Computed values

Formula & Symmetry & System & Method & Volume per atom [A^3/atom] & lab value \\
\hline
orthorhombic lanthanum tantalate & - & -3.6% biaxial strain parallel to (001) & PBE & 13.6 & unstrained LaTaO4 (Cmc21): volume 13.63 Å³/atom (diffraction) \\
Zn4GeSi3N8 & P-4 & - & PBE & 10.9 & - \\
tetragonal La$_{2}$ZnPbO$_{6}$ & P4/mmm, No. 123 & - & PBEsol & 13.6 & - \\
rhombohedral BiSb$_{3}$SeTe$_{5}$ & R3m, No. 160 & +0.75% uniaxial strain parallel to [001] & PBE+D3(BJ) & 31.1 & - \\
Be2C & Fm-3m & - & AM05 & 6.7 & volume 6.77 Å³/atom (diffraction) \\
GeS2 & Pa-3 & - & LDA & 17.2 & GeS2 (I-42d): volume 22.88 Å³/atom (diffraction) \\
Hf2TiVO8 & Pm & +2.25% biaxial strain in the (010) plane & PBEsol & 18.8 & - \\
2H-CuAlO2 & P63/mmc & -3% uniaxial strain along [0001] & rigid-ion Morse (force field) & 9.6 & unstrained CuAlO2 (P63/mmc): volume 9.99 Å³/atom (diffraction) \\
cadmium telluride & - & - & SevenNet-0 (machine-learned potential) & 36.4 & volume 34.01 Å³/atom (diffraction) \\
LiPt4Au2Cd & Pmmm & +1.2% biaxial strain in the (001) plane & PBE & 16.5 & - \\
rhombohedral BiSbSe$_{2}$Te & R3m, No. 160 & -1% uniaxial strain parallel to [1$\bar{1}$00] & PBE+D3(BJ) & 28.7 & - \\
CaZnAsF & P-6m2 & at 6 GPa & PBE & 22.9 & - \\
α-quartz SiO2 & P3121 & - & PBEsol & 12.9 & volume 12.55 Å³/atom (diffraction) \\
tetragonal Sr$_{2}$NbSnO$_{6}$ & P4/mmm, No. 123 & external pressure of 12 GPa & PET-MAD-S 1.6 (machine-learned potential) & 12.6 & - \\
rhombohedral ZrSiC$_{2}$ & R3m, No. 160 & +3% biaxial strain parallel to (0001) & PET-OMat-S (machine-learned potential) & 14.1 & - \\
cubic PrYAl$_{4}$ & F$\bar{4}$3m, No. 216 & -1% biaxial strain parallel to (001) & PBE & 20.6 & - \\
In2GaPSb2 & P3m1 & - & PW91 & 31.3 & - \\
gallium phosphide & - & - & r²SCAN & 20.6 & volume 20.24 Å³/atom (diffraction) \\
ilmenite-type MnNiO$_{3}$ & R$\bar{3}$, No. 148 & - & PBE & 9.4 & - \\
cubic cesium calcium chloride & - & - & MACE-MPA-0 (machine-learned potential) & 32.8 & - \\
hexagonal Ru$_{2}$B$_{3}$ & P6$_{3}$/mmc, No. 194 & - & PBE & 9.4 & volume 9.36 Å³/atom (diffraction) \\
trigonal ReSSe & P3m1, No. 156 & - & optB88-vdW & 19.4 & - \\
NaCdC12 & P6/mmm & - & PET-OMAD-S (machine-learned potential) & 13.4 & - \\
tetragonal GaAlP$_{2}$ & P$\bar{4}$m2, No. 115 & - & LDA & 20.0 & - \\